[MACE-MPA-0 (machine-learned potential)] ScTe [P-6m2]: volume per atom = 25.3 Å^3/atom [measured: ScTe (P63/mmc): volume = 24.71 Å³/atom (293 K, diffraction)]
[HSE06] Zn4RhNi [I4/mmm]: K_0 = 106 GPa
[PBEsol] SrMgSi3 [I-4m2]: electron-phonon resistivity at 300 K = 39.5 μΩ-cm
[BEEF-vdW] YCuZn [Cmcm]: electronic DOS in a window of about ±0.2 eV centered on the Fermi energy = 0.691 states/eV per atom